Within isotropic Eliashberg theory in r2SCAN, trigonal Sc₂Hf₃N₄ [No. 164] is found to have an isotropic Migdal–Eliashberg critical temperature of 1.1 K. Within r2SCAN+U, Cs2VF6 [Cmcm] (remark: the magnetic order is undecided) is found to have a maximum local magnetic moment of 0.76 μB, a magnetization of 0.07 T and an energy gain of the FM state over the most stable alternative spin configuration of 0.0 meV per magnetic atom. Within DFT-r2SCAN, CaIr2P2 [P3221] (temperature: 600, carriers: electrons, doping: 19) is found to have a second-best-axis μn at 600 K computed with AMSET of 26 cm²/(V s), a relative contribution of polar optical phonons to electron scattering in the pure crystal at 600 K of 80 %, an inverse electron lifetime due to polar phonons in the impurity-free crystal at 600 K of 44.4 per ps, an electron drift mobility μ computed using AMSET at a carrier density of 10¹⁹ cm⁻³ and 600 K of 26 cm²/(V s), an AMSET n-type conductivity at 600 K for n = 10¹⁹ cm⁻³ of 85 S/cm and a (S²σ)_max along the best-performing axis (n-type, T = 600 K, AMSET) of 98.9 μW/(cm K²). Within DFT-r2SCAN, Y3Te2S2 [C2/m] is found to have a formation energy from the elements of -2.01 eV per atom. rhombohedral Zr₄CN₃ [No. 166] (species: O2) was studied in DFT-r2SCAN, where its energy release (−ΔE) on reactive uptake of O₂ equals 9.03 eV per molecule and its first-step O₂ uptake by mass equals 7.6 %. Within the Bethe-Salpeter equation for an X-ray absorption spectrum (on r2SCAN's bands), monoclinic Sr₃La(CN₂)₂F₅ [No. 8] is found to have a X-ray absorption cross section at the first maximum of the carbon K edge from the Bethe–Salpeter equation of 12.2 Mb. Within DFT-HSE06, monoclinic Cs₄IrO₄ [No. 12] (remark: without scattering by spins) is found to have a BTE-calculated a-axis lattice thermal conductivity κL at room temperature at the HSE06 level of 0.59 W/m-K, a κ_lat along the b axis at room temperature from the phonon Boltzmann equation in HSE06 of 0.95 W/m-K, a c-axis lattice thermal conductivity at room temperature from the Boltzmann transport equation with HSE06 of 0.64 W/m-K, an isotopically pure mean κL at room temperature (HSE06, BTE) of 0.78 W/m-K and a BTE-calculated κ_latt in the direction of easiest heat flow at room temperature (DFT-HSE06) of 0.95 W/m-K. Within r2SCAN+rVV10, tetragonal Ho₄GaSe₃ [No. 139] is found to have a volume of 23.5 A^3/atom. trigonal bismuth telluroiodide (BiTeI) [No. 156] was studied in DFT-HSE06, where its theoretical bandgap equals 1.70 eV. When BiTeI (P3m1) is measured, the band gap is 0.36 eV (trigonal polar layered, optical spectroscopy). Within Meep, on r2SCAN with the gap of VASP's G₀W₀@r2SCAN, NiO [Fm-3m] (gap: G0W0, wavelength: 365, period: 100, width: 30, height: 150) is found to have a wire-grid extinction ratio (ER) at λ = 365 nm of 0.8 dB and a WGP transmittance at 365 nm of 96 %. In2Te2S [Cc] (wavelength: 405, thickness: 500, diameter: 20, bias: 1.2, gap: HSE06, bands: semilocal) was studied in HSE06, with r2SCAN's spin-orbit correction, where its theoretical bandgap of the photodiode absorber equals 1.83 eV. triclinic strontium germanate (SrGeO₃) [No. 2] (temperature: 300, mass of: Ge, mass: 28.1) was studied in Boltzmann equation in r2SCAN, with Ge's mass set to 28.1, where its average lattice thermal conductivity at room temperature (BTE, r2SCAN) with the atomic mass of one element changed equals 2.17 W/m-K, its lattice thermal conductivity along the most conductive direction at room temperature (BTE, r2SCAN, atomic mass of one element changed) equals 2.61 W/m-K, its lattice thermal conductivity along the least conductive direction at room temperature (BTE, r2SCAN, one element's atomic mass modified) equals 1.68 W/m-K, its lattice thermal conductivity anisotropy κ_max/κ_min at room temperature with one element's mass changed (BTE, r2SCAN) equals 1.55, its mean phonon thermal conductivity of the isotopically pure crystal at room temperature from the Boltzmann transport equation in r2SCAN, with the mass of one element altered equals 2.18 W/m-K and its mean phonon Γ/ω at room temperature (r2SCAN BTE, atomic mass of one species altered) equals 2.52 %. Within optB86b-vdW, tetragonal Nb₃S₂ [No. 139] is found to have a formation energy from the elements of -0.81 eV per atom. rhombohedral CrMoF₆ [No. 148] was studied in r2SCAN+U, where its magnetic moment per atom equals 0.00 μ_B/atom. rhombohedral YCo₃ [No. 166] was studied in r2SCAN+DMFT at 600 K with a fixed double counting, paramagnetic, with an assumed rate for phonons, where its ρ(T = 600 K) calculated within DMFT equals 105 μΩ cm. Within DFT-r2SCAN, tetragonal Ag₆Pb₃ZnFe₂S₁₂ [No. 82] is found to have a thermal-conductivity-weighted median phonon mean free path at room temperature from r2SCAN BTE calculations of 24.9 nm and a fractional four-phonon contribution to the inverse lifetime of heat-carrying phonons at room temperature from Boltzmann transport theory at the r2SCAN level of 25.9 %. Within r2SCAN+U, orthorhombic K₂CrO₃ [No. 36] is found to have a bulk modulus B of 46 GPa. triclinic TiSn₄O₁₀ [No. 2] was studied in evGW0 from r2SCAN, where its evGW0 direct band gap equals 4.27 eV. CsTe4 [P21/c] was studied in DFT-HSE06, where its formation energy from the elements equals -0.45 eV per atom. orthorhombic Y₃GaO₆ [No. 36] was studied in Boltzmann equation in r2SCAN, where its relative coherence contribution to the lattice thermal conductivity at room temperature (BTE, r2SCAN) equals 7.74 %, its ratio of maximum to minimum directional lattice thermal conductivity at room temperature from the Boltzmann transport equation with the r2SCAN functional equals 1.66, its minimum over directions of the lattice thermal conductivity κl at room temperature from r2SCAN Boltzmann transport equals 4.37 W/m-K, its mean ratio of phonon line width to phonon frequency at room temperature (DFT-BTE, r2SCAN) equals 1.81 % and its lattice thermal conductivity (κxx + κyy + κzz)/3 at room temperature in r2SCAN equals 5.73 W/m-K. Within DFT-r2SCAN, orthorhombic SmZn₂ [No. 74] (remark: 4f moments left out) is found to have a magnetic moment per atom of 0.00 μ_B/atom. orthorhombic CePt₂Au₃ [No. 44] was studied in DFT-r2SCAN, where its formation energy from the elements equals -0.67 eV per atom. hexagonal UNiZn [No. 189] was studied in r2SCAN, from the optical spectrum, where its ωp,intra equals 1.82 eV. Within derived from AMSET without the carriers' screening of phonons (r2SCAN's bands fitted to HSE06's, with spin-orbit coupling), and from the phonons' Boltzmann equation (r2SCAN), BeGeP2 [I-42d] is found to have a maximum n-type thermoelectric figure of merit at 600 K (κL scaled from 300 K) of 0.065. rhombohedral FeCo₅Al₄ [No. 166] was studied in DFT-r2SCAN, where its intermediate principal plasma energy normalized to the largest equals 1, its flat-surface solar absorptance equals 43 %, its luminous transmittance in daylight (200 nm film) equals 0.00 %, its LSPR quality factor −ε′/ε″ (λ = 555 nm) equals 0.00, its power reflection coefficient at 555 nm equals 55 % and its reflectance difference between polarizations at 555 nm equals 5 points. monoclinic Cu₂MgSiTeSe₃ [No. 8] was studied in perturbation theory (r2SCAN), where its electronic dielectric constant supplied to AMSET equals 7.7. Within DFT-HSE06, orthorhombic strontium indate (SrIn₂O₄) [No. 62] is found to have a magnetic moment per atom of 0.00 μ_B/atom. The (110) surface of NpPd3 [Pm-3m] was studied in DFT-r2SCAN, where its vacuum work function equals 3.70 eV. Within AMSET without the carriers' screening of phonons (r2SCAN's bands fitted to HSE06's, with spin-orbit coupling), La4In4O11 [P1] is found to have a relative contribution of polar optical phonons to electron scattering in the pure crystal at 900 K of 94 %, an AMSET peak σS² along the most favourable axis divided by σS² along the least favourable axis at equal n-type doping and 900 K of 95.3, a (S²σ)_max along the best-performing axis (n-type, T = 900 K, AMSET) of 6.8 μW/(cm K²), an AMSET n-type conductivity at 900 K for n = 10¹⁹ cm⁻³ of 3 S/cm and an electron drift mobility μ computed using AMSET at a carrier density of 10¹⁹ cm⁻³ and 900 K of 2 cm²/(V s). The (100) surface plane of orthorhombic ScPtSi [No. 62] was studied in DFT-r2SCAN, where its vacuum work function equals 2.78 eV. orthorhombic KNaMnO₂ [No. 66] was studied in r2SCAN+U, where its MFP above which phonons contribute half of κL at room temperature from the Boltzmann transport equation with r²SCAN+U equals 4.8 nm and its r2SCAN+U BTE 4ph share of heat-carrying phonon scattering at room temperature equals 21.6 %. tetragonal CoRu₈ [No. 139] was studied in r2SCAN+DMFT at 600 K with a fixed double counting, where its relative change in resistivity for a tenfold reduction in the assumed scattering rate equals 81 %.